Computed values

Crystal	Space group	Case	Theory	Remark	Result	measured
Ag2CdPbS2Se2	No. 42	shear strain of +1.2% between the [100] and [010] directions	v2-sregTM	-	DOS near EF (about ±0.2 eV) 0.110 states/eV per atom	-
Pd2Al	No. 36	with the lattice vectors of Au2Al	DFT (LDA)	-	DOS near EF (about ±0.2 eV) 0.363 states/eV per atom	-
Cu2ZnAl	No. 225	with the lattice vectors of Ir2ZnAl	rSCAN	-	DOS near EF (about ±0.2 eV) 0.174 states/eV per atom; Fermi velocity averaged over the Fermi surface 14.49 10⁵ m/s	-
CaNi2As2	No. 139	with the lattice vectors of CaRu2As2	DFT (r2SCAN)	-	DOS near EF (about ±0.2 eV) 0.555 states/eV per atom; direction-averaged ωp 4.419 eV; intraband plasma energy for polarisation parallel to the basal plane 4.347 eV; bare c-axis plasma frequency ωp,c 4.559 eV; directionally averaged resistivity–mean free path product 13.13 10⁻¹⁶ Ω m²; basal-plane ρλ 13.23 10⁻¹⁶ Ω m²	unstrained CaNi2As2 (I4/mmm): plasma energy = 4.34 eV (single crystal, in the basal plane, 300 K, ab-plane reflectance)
Pt3Pd2Cu	No. 164	-	hybrid DFT (HSE06)	-	DOS near EF (about ±0.2 eV) 0.952 states/eV per atom	-
Zn3Mg	P63/mmc	on the lattice of Zn3Al	rMS-RPBEl	-	DOS near EF (about ±0.2 eV) 0.299 states/eV per atom	-
rutile-type ruthenium dioxide	-	(110) biaxial strain, ε = +1%	r2SCAN+SOC	-	DOS near EF (about ±0.2 eV) 0.504 states/eV per atom; energy difference ΔE with respect to the unstrained lattice 4.380 meV/atom; avg. in-plane stress (+ = tension) 6.659 GPa	-
BaPd2Sn2	No. 12	-	r2SCAN+SOC	-	DOS near EF (about ±0.2 eV) 0.521 states/eV per atom	-
CsCl-type rhodium aluminide	-	-	DFT (LDA)	-	DOS near EF (about ±0.2 eV) 0.283 states/eV per atom; Fermi velocity averaged over the Fermi surface 5.542 10⁵ m/s	-
Li2NaZnF6	No. 87	-	hybrid DFT (HSE06)	doubtful: the average over energy may be far from the value at the Fermi level itself, and can even change the other way	DOS near EF (about ±0.2 eV) 0.495 states/eV per atom	-
Y2InC	No. 166	-	DFT (LDA)	doubtful: the average over energy may be far from the value at the Fermi level itself, and can even change the other way	DOS near EF (about ±0.2 eV) 0.745 states/eV per atom	-
cubic perovskite strontium ferrate(IV)	-	(110) biaxial strain, ε = -3%	hybrid DFT (HSE06)	-	DOS near EF (about ±0.2 eV) 0.076 states/eV per atom; near-EF spin polarization 100 %; largest local magnetic moment (spin contribution) 3.564 Bohr magnetons; energy difference ΔE with respect to the unstrained lattice 23.90 meV/atom; avg. in-plane stress (+ = tension) -11.89 GPa	unstrained SrFeO3 (cubic perovskite, Pm-3m): ordered moment = 2.7 μB (for Fe, spiral order, near-stoichiometric oxygen)